DFT (PBEsol) predicts that rhombohedral Zr3Si3N8 [R3] ((0001) plane strained biaxially by -1.2%) has a mean electron mass of 1.11 m_e. GLLB-SC gives monoclinic ordered GeS0.25Se0.75 [Pm] ((001) plane strained biaxially by -2.4%) a mean electron mass of 0.24 m_e. DFT (PBEsol) gives PdCdSi [Fmmm] (at 4.5 GPa) a lattice constant a of 5.408 Å, a lattice constant b of 7.823 Å, a lattice constant c of 9.141 Å, a density of 8.482 g/cm³, a mean distance to the nearest neighbour of 2.610 Å and a shortest distance from Pd to its first shell of neighbours of 2.570 Å. DFT (PBE) predicts that orthorhombic PtCoGeSi [Pmc21] (-3% strain applied along the [100] axis) has a lattice constant a of 3.372 Å, a lattice constant b of 6.186 Å, a lattice constant c of 5.448 Å, a density of 10.37 g/cm³, a mean distance to the nearest neighbour of 2.331 Å and a shortest distance from Ge to its first shell of neighbours of 2.360 Å. DFT (PBE) gives monoclinic ordered Ga1.5Al0.5O3 [Cm] (+2.4% strain applied along the [100] axis) a mean electron mass of 0.27 m_e. DFT-LDA predicts that tetragonal HfVN2 [P4/mmm] (nonmagnetic calculation) has a computed band gap of 0.00 eV. DFT (PBE) gives rhombohedral ordered In0.2Ga0.8As0.2Sb0.8 [R3m] ((11-20) plane strained biaxially by +1%) a density of states within about 0.2 eV of the Fermi level of 0.052 states/eV per atom, an energy relative to the unstrained cell of 1.598 meV/atom and a mean in-plane stress, positive in tension of 0.917 GPa. DFT (PBE) gives B2 SrCd an energy of formation of -0.33 eV/atom. DFT (PBE) gives rhombohedral Fe2CoPd [R3m] a density of 8.983 g/cm³, a mean distance to the nearest neighbour of 2.506 Å, a lattice constant a of 2.683 Å, a lattice constant c of 24.65 Å and a mean distance from the Pd site to its 12 nearest neighbours of 2.678 Å. In the lab, Re3B (Cmcm) at ambient pressure shows a band gap of 0 eV (a metal, no gap). WC gives orthorhombic Re3B [Cmcm] (at 4 GPa) a computed band gap of 0.00 eV. r2SCAN meta-GGA predicts that monoclinic ordered Sc0.8Ga0.2N [C2/m] has a hole mass (harmonic mean over directions) of 0.459 m_e. PET-OMAD-S+D3(BJ) (machine-learned potential) gives monoclinic SiO2 [C2/c] (-2.25% strain applied along the [100] axis) an energy relative to the unstrained cell of 1.581 meV/atom and a uniaxial stress, positive in tension of -1.528 GPa. Experiment gives unstrained AlP (F-43m) a zone-centre TO phonon of 13.2 THz. GFN1-xTB (tight binding) predicts that zinc-blende AlP [F-43m] (-4.5% uniaxial strain along [110], other dimensions held) (remark: without LO-TO splitting) has a top optical phonon of 408 cm-1. DFT (PBEsol) gives Sb2CoFeO6 [R3] (remark: doubtful: the gap is so narrow that the bands may be inverted) a mean electron mass of 3.49 m_e. DFT (PBE) gives monoclinic Ti3SiSe8 [C2/m] ((100) plane strained biaxially by -2.4%) a density of states within about 0.4 eV of the Fermi level of 0.333 states/eV per atom. r²SCAN+rVV10 predicts that L11 AgSbTe2 has a density of states within about 0.2 eV of the Fermi level of 0.198 states/eV per atom. DFT (PBE) gives Al5P4As [I-4m2] an energy of formation of -0.60 eV/atom. r2SCAN meta-GGA predicts that tetragonal ordered Hf0.8Zr0.2C [I4/mmm] has a volume of 12.6 Å³/atom. HSE03 predicts that orthorhombic Na2SiO3 [Cmc21] has a computed band gap of 5.26 eV. WC gives HfMoN2 [P-6] a volume of 11.5 Å³/atom. PET-MAD-S 1.6 (machine-learned potential) gives Mg10Al3In [Cm] an energy of formation of -0.03 eV/atom. PW91 gives Sn2Ge3SiN8 [Cm] (remark: doubtful: it includes the strain energy of another functional's geometry) an energy of formation of -0.05 eV/atom. DFT (PBE) gives CdIn2Se2Te2 [C2] (-3% uniaxial strain along [100]) a lattice constant a of 8.394 Å, a lattice constant b of 12.35 Å, a lattice constant c of 6.112 Å, a density of 5.411 g/cm³, a mean distance to the nearest neighbour of 2.698 Å and a shortest distance from Te to its first shell of neighbours of 2.812 Å. DFT (PBE) predicts that tetragonal LaLuGa2O6 [P4/mmm] has a mean electron mass of 0.58 m_e. DFT (PBE) predicts that orthorhombic ordered Cd0.5Zn0.5S [Ima2] ((100) plane strained biaxially by -3%) has a hole mass (harmonic mean over directions) of 0.380 m_e, an energy relative to the unstrained cell of 14.24 meV/atom and a mean in-plane stress, positive in tension of -3.132 GPa. PET-MAD-S 1.6 (machine-learned potential) predicts that monoclinic ordered In0.25Ga0.25Al0.5Sb [Cm] has a shear modulus (Hill average) of 24.80 GPa and a Young's modulus (Hill average) of 63.37 GPa. SCAN gives tetragonal MnTaNbO6 [P42nm] a net moment of 0.56 μB/atom. DFT-LDA gives hexagonal-diamond Ge [P63/mmc] (-1.6% biaxial strain in the (10-10) plane) (remark: doubtful: the k-mesh, or the interpolation on it, may be too coarse) a lowest optical phonon at the zone centre (negative if imaginary) of 42.25 cm⁻¹. DFT (PBEsol) gives WGeSiO6 [P2] (remark: doubtful: it includes the strain energy of another functional's geometry) an energy of formation of -2.02 eV/atom. revTPSS predicts that NaCl-type HoAs (remark: not the ground state) has a computed band gap of 0.00 eV. DFT (PBE) predicts that BaCdAlSi2 [P3m1] has a computed band gap of 0.00 eV. When unstrained Ni (fcc, Fm-3m) is measured, the saturation moment per atom is 0.604 μB. DFT (PBEsol) predicts that hcp Ni ((11-20) plane strained biaxially by -0.8%) has a net moment of 0.62 μB/atom.